DFT results

| crystal | symmetry | case | functional | remark | result | measured |
|---|---|---|---|---|---|---|
| Al2CuCo | No. 123 | - | PET-OMat-S (machine-learned potential) | - | min. optical phonon freq. at Γ (imag. as negative) 148.6 cm-1 | - |
| SnFe2PbO6 | No. 123 | - | PET-OMat-S (machine-learned potential) | - | min. optical phonon freq. at Γ (imag. as negative) -188.6 cm-1 | - |
| PbMg2SeTe2 | Imm2 | +2% uniaxial strain along [010], other dimensions held | HSE06@PBE | - | calculated E_g^dir 2.208 eV | - |
| AlGaN2 | No. 26 | -3% uniaxial strain along [010] | r²SCAN | - | min. optical phonon freq. at Γ (imag. as negative) 151.4 cm-1; direction-averaged optical dielectric constant 4.739; zero-frequency electronic refractive index (directional average) 2.177 | Al0.5Ga0.5N (alloy, P63mc): electronic permittivity = 4.4 (film, in the basal plane, infrared ellipsometry) |
| SnGe3Se4 | - | sheet, -0.8% biaxial strain in its plane | PBE | doubtful | EA 3.35 eV | - |
| hcp iridium | - | - | PBE | - | min. optical phonon freq. at Γ (imag. as negative) 122.1 cm-1 | - |
| MnMgTe2 | No. 156 | - | rSCAN | not the ground state | magnetic moment 1.25 Bohr magnetons per atom | - |
| Co4Ir2NbW | No. 38 | - | PET-OMat-S (machine-learned potential) | - | polycrystalline shear modulus in the Voigt-Reuss-Hill approximation 139.2 GPa; modulus of elasticity (Hill average) 355.0 GPa; Poisson's ratio (Hill) 0.275; v_L (polycrystal) 5.598 km s⁻¹; transverse sound velocity v_t of the polycrystalline aggregate 3.120 km s⁻¹; Θ_D (elastic) 439.7 K | - |
| ZrSr2O4 | No. 55 | -0.5% biaxial strain in the (010) plane | rigid-ion Morse (force field) | - | energy difference ΔE with respect to the unstrained lattice 0.396 meV atom⁻¹; half-trace of the in-plane stress tensor (compression negative) -0.826 GPa | - |
| Zr2HfCN2 | No. 107 | - | r²SCAN | doubtful: it includes the strain energy of another functional's geometry | E_f -1.69 eV atom⁻¹ | - |
| VTiHfN3 | No. 5 | - | PET-OMat-S (machine-learned potential) | - | volume per atom 10.2 Å^3/atom | - |
| θ-dinickel silicide | - | at 6 GPa | LDA | - | density of states N(E) averaged over approximately E_F ± 0.2 eV 0.537 states/eV per atom | - |
| Ti2CaBaO6 | No. 99 | - | LDA | doubtful: it includes the strain energy of another functional's geometry | E_f -3.43 eV atom⁻¹ | - |
| zirconium disulfide | - | sheet, -1.5% uniaxial strain along a shortest lattice vector | LDA | without LO-TO splitting | highest phonon wavenumber at q = 0 (without LO–TO splitting) 355 cm-1 | - |
| α-ThSi2-type lanthanum disilicide | - | - | MACE-MPA-0 (machine-learned potential) | - | volume per atom 21.4 Å^3/atom | - |
| Ti3Ca2BaO9 | No. 65 | - | SevenNet-0 (machine-learned potential) | without LO-TO splitting | highest phonon wavenumber at q = 0 (without LO–TO splitting) 794 cm-1 | - |
| trigonal tellurium | - | -0.75% biaxial strain in the (10-10) plane | HSE06+D3(BJ) | - | calculated E_g^dir 0.688 eV | unstrained Te (P3121): band gap = 0.33 eV (0 K) |
| CoFeO2 | No. 156 | +1.5% uniaxial strain along [0001], other dimensions held | PBEsol | - | density of states N(E) averaged over approximately E_F ± 0.4 eV 0.986 states/eV per atom; near-E_F spin polarization -82.89 %; largest on-site spin moment 3.499 μB; energy difference ΔE with respect to the unstrained lattice 1.258 meV atom⁻¹ | - |
| CaLi2Si | No. 221 | - | MACE-MPA-0 (machine-learned potential) | - | E_f -0.09 eV atom⁻¹ | - |
| LuGa3O6 | No. 146 | - | MACE-MPA-0 (machine-learned potential) | - | volume per atom 10.8 Å^3/atom | - |
| NiTiSi2 | No. 31 | +1.6% biaxial strain in the (001) plane | PBEsol | - | volume per atom 13.0 Å^3/atom | - |
| Zr2LaNaO6 | No. 121 | - | HSE06@PBE | - | calculated band gap 5.71 eV | - |
| PtMnTe2 | No. 51 | - | HSE06 | - | calculated band gap 0.00 eV | - |
| SnSi2Ge3 | Imm2 | - | GW (G0W0@PBE) | - | calculated band gap 0.71 eV | - |
| Ti3PbBa2O9 | No. 35 | - | MACE-MPA-0 (machine-learned potential) | - | E_f -2.98 eV atom⁻¹ | - |
| GaInAsSb | No. 25 | - | PBEsol | - | E_f -0.13 eV atom⁻¹ | - |
| hexagonal nickel selenide | No. 194 | at 7.5 GPa | LDA | - | density of states N(E) averaged over approximately E_F ± 0.2 eV 0.570 states/eV per atom; average band velocity magnitude at E_F 4.478 10⁵ m/s | - |
| WSSe | Cm | - | PBE+D3(BJ) | - | hole effective mass m_h* harmonically averaged over directions 0.751 m₀ | - |
| Al3P2As | P3m1 | - | PBE+D3(BJ) | - | calculated band gap 1.31 eV | - |
| AlYN2 | No. 166 | on the lattice of ScAlN2 | PET-OMat-S (machine-learned potential) | - | min. optical phonon freq. at Γ (imag. as negative) 219.5 cm-1 | - |
| Sn3Ni4Si | No. 6 | +3% biaxial strain in the (010) plane | r²SCAN | - | volume per atom 15.8 Å^3/atom | - |
| indium phosphide | No. 71 | - | PBEsol | - | density of states N(E) averaged over approximately E_F ± 0.4 eV 0.482 states/eV per atom | - |